Calculated properties

crystal, symmetry, system, theory, remark, result, lab value
greenockite (cadmium monosulfide), -, -, PET-OMAD-S (machine-learned potential), without LO-TO splitting, highest Γ-point phonon frequency 294 cm^-1, "CdS (F-43m): highest zone-centre phonon = 246 cm⁻¹ (film, 4.1 nm, 100 K, in situ resonant Raman)"
Ca2N, R-3m, -, PET-OMAD-S (machine-learned potential), -, lowest zone-center optical phonon frequency (negative if imaginary) 178.5 cm^-1, -
rock-salt TaC, Fm-3m, -, r2SCAN meta-GGA, -, electrical resistivity at 300 K 19.8 μΩ·cm, resistivity = 30 μΩ cm (NaCl type)
ordered AlP0.5Sb0.5, P3m1, at 1 GPa, DFT (PBEsol), doubtful: the gap is so narrow that the bands may be inverted, electron band mass 0.17 mₑ, -
hcp osmium, -, -, DFT (PBEsol), -, Debye temperature from elastic wave velocities 482.3 K, Debye temperature = 500 K (0 K)
antifluorite dimagnesium stannide, Fm-3m, -, DFT-LDA, -, V/N 24.5 Å³/atom, volume = 25.80 Å³/atom (diffraction)
digallium trisulfide, R-3c, -, DFT (PBEsol), -, calculated E_gap 0.57 eV, Ga2S3 (Cc): band gap = 3.2 eV
CdSnSSe, R3m, -, DFT-LDA, -, calculated E_gap 0.00 eV, -